Computed values

1. tetragonal FeNiPd2As2 (#115): r²SCAN formation energy from the elements -0.26 eV atom⁻¹
2. triclinic LiMoS2 (#2): r2SCANh mean atomic volume 15.3 A^3/atom [experiment: volume 15.02 Å³/atom (diffraction)]
3. Co3Pt (Pm-3m), double counting: fixed, bands: r2scan, kelvin: 600: r2SCAN+DMFT at 600 K with a fixed double counting, paramagnetic DMFT-calculated electronic gap of the paramagnet 0.0 eV, largest long-time local moment (z component, paramagnetic DMFT) 0.80 μB
4. rutile SnO2: HSE Young's modulus E from the HSE06 hybrid functional 260 GPa, G_HSE06 101 GPa, bulk modulus of elasticity 210 GPa [experiment: Young's modulus 263 GPa (298 K), shear modulus 101.8 GPa (cassiterite (rutile structure), 298 K, isotropic average), bulk modulus 203 GPa (polycrystal, ultrasonic)]
5. tetragonal Y2Ni2O5 (#139): r2SCAN+U maximum local magnetic moment 1.65 μB, magnetisation μ0M 0.00 T, energy advantage of parallel spin alignment over the best alternative arrangement -53 meV per magnetic atom
6. tetragonal Mn3Os3Ga2 (#115): r²SCAN density 13.38 g/cc, E_coh per atom 5.07 eV atom⁻¹, electronic density of states at the Fermi level N(EF) 0.51 per eV per atom
7. monoclinic K10MgSc8GeS20 (#10): HSE mean atomic volume 22.9 A^3/atom
8. orthorhombic ZrMnSi (#62): GGA-PBEsol maximum local magnetic moment 1.80 μB, magnetisation μ0M 0.00 T, absolute spin polarisation at the Fermi level 0.00 %, energy advantage of parallel spin alignment over the best alternative arrangement -11 meV per magnetic atom
9. triclinic Sr3NiO5 (#2): r2SCAN+U mean atomic volume 13.8 A^3/atom
10. tetragonal ThMnSiN (#129), double counting: following, bands: r2scan, kelvin: 600: r2SCAN+DMFT at 600 K proportion of states on the magnetic ions at the poorer edge of the DMFT band gap, defined as 0 if the gap is absent or set by a broad band 0.00 %
11. monoclinic Ti2B2O7 (#12): r²SCAN calculated direct gap Eg^dir 2.79 eV
12. trigonal B34O9S28(0001) slab (#143): r2SCAN+rVV10 γ_surf 0.14 J m⁻²
13. orthorhombic Sc2Te2Se (#60): r2SCAN+rVV10 total magnetic moment per atom 0.00 μB/atom
14. cubic LaIrSi (#198): revTPSS formation energy from the elements -0.92 eV atom⁻¹
15. orthorhombic Sr2ZnGeS5 (#61): r2SCAN+rVV10 calculated band-gap energy 2.67 eV
16. triclinic CuZnV2O6 (#1): r2SCAN+U mean atomic volume 10.1 A^3/atom
17. tetragonal Pt3Si(110) slab (#140): r²SCAN γ_surf 1.68 J m⁻²
18. monoclinic Ag3AlP2 (#4): r2SCAN+rVV10 formation energy from the elements -0.18 eV atom⁻¹
19. tetragonal NbO2 (#88): HSE calculated band-gap energy 1.28 eV [experiment: NbO2 (distorted rutile (tetragonal), I41/a): band gap 0.76 eV (film, 300 K, spectroscopic ellipsometry and absorption spectroscopy)]
20. Sc4Ti2CO3N2 (P-3m1): r²SCAN formation energy from the elements -2.46 eV atom⁻¹
21. orthorhombic SrZnS2 (#31): r²SCAN formation energy from the elements -1.68 eV atom⁻¹
22. monoclinic Ba3Cr2MnRu3H18 (#9): r²SCAN (remark: not an altermagnet) current spin polarization P (maximized over direction) 0.00 %, largest altermagnetic splitting between spin-up and spin-down bands 0.00 eV, average altermagnetic spin splitting 0.000 eV
23. NiRh4In3 (Im-3m): GGA-PBEsol shear modulus 64 GPa, Young's modulus of elasticity 173 GPa
24. tetragonal MgOs2O6 (#136): r²SCAN shear modulus 92 GPa, Young's modulus of elasticity 241 GPa
25. Co5AlSi2 (Immm), double counting: fixed, bands: pbesol, kelvin: 600: PBEsol+DMFT at 600 K with a fixed double counting, paramagnetic DMFT-calculated electronic gap of the paramagnet 0.0 eV, effective mass enhancement from dynamical mean-field theory 1.84, γ_DMFT per f.u. 43.8 mJ/(mol K²), largest long-time local moment (z component, paramagnetic DMFT) 0.50 μB, maximum DMFT instantaneous local moment √⟨m_z²⟩ 1.48 μB
26. monoclinic ordered FeGa1.5Al2.5 (#8): r²SCAN mean atomic volume 14.9 A^3/atom
27. monoclinic MoO2Cl (#8): r2SCAN+rVV10 shear modulus 26 GPa, Young's modulus of elasticity 66 GPa
28. orthorhombic Cr3CN2 (#71): r²SCAN formation energy from the elements -0.47 eV atom⁻¹
29. tetragonal Sr5O4 (#129): r²SCAN calculated band-gap energy 0.00 eV
30. cubic Tl2Sn2S3 (#199): r2SCAN+rVV10 formation energy from the elements -0.37 eV atom⁻¹
31. cubic CaGa2O4 (#227): r²SCAN formation energy from the elements -2.37 eV atom⁻¹
32. CeMnInCl6 (P42nm): r2SCAN+U formation energy from the elements -1.89 eV atom⁻¹